First-principles data

Zr3Nb2Si3N (P63/mcm) by PBEsol, at 300 K with vibrations -> vibrationally corrected PBEsol equilibrium volume at room temperature 15.62 Å3/atom
Ti2C (Fd-3m) by PBEsol, at 300 K with vibrations -> vibrationally corrected PBEsol equilibrium volume at room temperature 13.11 Å3/atom
zinc-blende BeO by PBEsol, at 300 K with vibrations -> vibrationally corrected PBEsol equilibrium volume at room temperature 6.96 Å3/atom; vs expt.: BeO (P63mc): volume 6.90 Å³/atom (diffraction)
ScZr2Sn (Cmcm) by PBEsol, at 300 K with vibrations -> vibrationally corrected PBEsol equilibrium volume at room temperature 21.75 Å3/atom
ErGa₃ (Pm-3m, #221) by PBEsol, at 300 K with vibrations -> vibrationally corrected PBEsol equilibrium volume at room temperature 18.47 Å3/atom; vs expt.: volume 18.67 Å³/atom (diffraction)
Ac3TiBi5 (P63/mcm) by PBEsol, at 300 K with vibrations -> vibrationally corrected PBEsol equilibrium volume at room temperature 31.42 Å3/atom
ThMn₂B₆ (Immm, #71) by PBEsol, at 300 K with vibrations -> vibrationally corrected PBEsol equilibrium volume at room temperature 9.21 Å3/atom
Sr₂PdPtP₂ (Imm2, #44) by PBEsol, at 300 K with vibrations -> vibrationally corrected PBEsol equilibrium volume at room temperature 21.21 Å3/atom
Th₂OsGe₂ (C2/m, #12) by PBEsol, at 300 K with vibrations -> vibrationally corrected PBEsol equilibrium volume at room temperature 22.59 Å3/atom
Th2IrGe2 (C2/m) by PBEsol, at 300 K with vibrations -> vibrationally corrected PBEsol equilibrium volume at room temperature 22.28 Å3/atom
LaTbC4 (C2/m) by PBEsol, at 300 K with vibrations -> vibrationally corrected PBEsol equilibrium volume at room temperature 15.17 Å3/atom
Y₂AlGe₂ (P4/mbm, #127) by PBEsol, at 300 K with vibrations -> vibrationally corrected PBEsol equilibrium volume at room temperature 20.83 Å3/atom
Ba₂Au₃Ge₅ (Ibam, #72) by PBEsol, at 300 K with vibrations -> vibrationally corrected PBEsol equilibrium volume at room temperature 22.41 Å3/atom
TiMoC2 (P63/mmc) by PBEsol, at 300 K with vibrations -> vibrationally corrected PBEsol equilibrium volume at room temperature 9.98 Å3/atom
ordered Sr₀.₇₅Ca₀.₂₅Sn₄ (Imm2, #44) by PBEsol, at 300 K with vibrations -> vibrationally corrected PBEsol equilibrium volume at room temperature 28.09 Å3/atom
ScPdSn (P-62c, #190) by PBEsol, at 300 K with vibrations -> vibrationally corrected PBEsol equilibrium volume at room temperature 19.17 Å3/atom
Lu₃Pd₃SbAs₂ (P-62m, #189) by PBEsol, at 300 K with vibrations -> vibrationally corrected PBEsol equilibrium volume at room temperature 18.96 Å3/atom
Ir₅Zn₂GeB₂ (P4/mbm, #127) by PBEsol, at 300 K with vibrations -> vibrationally corrected PBEsol equilibrium volume at room temperature 12.69 Å3/atom
ZnIn₄Sb₅ (I-4, #82) by PBEsol, at 300 K with vibrations -> vibrationally corrected PBEsol equilibrium volume at room temperature 33.06 Å3/atom
Ba₂Ag₃Ge₅ (P-4m2, #115) by PBEsol, at 300 K with vibrations -> vibrationally corrected PBEsol equilibrium volume at room temperature 22.65 Å3/atom
ScIr₂P₂ (P-3m1, #164) by PBEsol, at 300 K with vibrations -> vibrationally corrected PBEsol equilibrium volume at room temperature 15.82 Å3/atom
Co₂Ni₂BeB₄ (Immm, #71) by PBEsol, at 300 K with vibrations -> vibrationally corrected PBEsol equilibrium volume at room temperature 8.11 Å3/atom
HoAgCdZn (F-43m) by PBEsol, at 300 K with vibrations -> vibrationally corrected PBEsol equilibrium volume at room temperature 19.46 Å3/atom
LuAu₂Si₂ (I4/mmm, #139) by PBEsol, at 300 K with vibrations -> vibrationally corrected PBEsol equilibrium volume at room temperature 17.93 Å3/atom